Crystal, Symmetry, System, Theory, Remark, Result, measured
K2NiF4-type distrontium titanate, -, sheared by +1.5% between the [110] and [001] axes, SOGGA11, doubtful, hole effective mass (harmonic mean over directions) 1.815 m₀, -
C10H4Cl2N2S, P-1, pressure: 6 GPa, r2SCAN meta-GGA, doubtful, hole effective mass (harmonic mean over directions) 0.937 m₀, -
CHF3, P6_3, pressure: 8 GPa, r²SCAN+rVV10, doubtful, hole effective mass (harmonic mean over directions) 9.003 m₀, -
Ba3Ga2O6, I4/mmm, pressure: 5 GPa, SCAN, -, hole effective mass (harmonic mean over directions) 1.186 m₀, -
Sr4BaS5, I4/m, -, r2SCAN meta-GGA, -, hole effective mass (harmonic mean over directions) 0.577 m₀, -
6H-SiC, P63mc, +5.4% shear strain between [11-20] and [1-100], DFT (PBEsol), -, hole effective mass (harmonic mean over directions) 0.636 m₀; strain energy per atom 17.82 meV atom⁻¹; tangential stress 10.14 GPa, "unstrained SiC (6H, P63mc): hole mass = 1 m_e (single overall value)"
RbLiHgTe2, I-4m2, -, DFT (PBEsol), -, hole effective mass (harmonic mean over directions) 0.187 m₀; G_VRH 10.29 GPa; VRH-averaged elastic modulus E 26.56 GPa; C11 47.30 GPa; C12 7.24 GPa, -
Fr2NiF6, Fm-3m, under biaxial strain of +0.75% in the (001) plane, BEEF-vdW, -, hole effective mass (harmonic mean over directions) 4.005 m₀, -
CuMnO2, P-1, -1% uniaxial strain along [100], r2SCAN meta-GGA, doubtful, hole effective mass (harmonic mean over directions) 2.104 m₀, -
iron disilicide, Cmce, -, OFR2, -, hole effective mass (harmonic mean over directions) 0.257 m₀, hole mass = 0.9 m_e (multi-band fit to Udono's measured conductivity)
C7H6ClN3O4S2, P1, +1% biaxial strain in the (001) plane, rVV10, doubtful: the cell isn't fully relaxed, hole effective mass (harmonic mean over directions) 5.057 m₀; strain energy per atom 0.162 meV atom⁻¹; mean in-plane stress σ∥ (positive = tensile) 0.240 GPa, -
CaCdMo2O8, I-4, -, SCAN, doubtful, hole effective mass (harmonic mean over directions) 2.249 m₀, -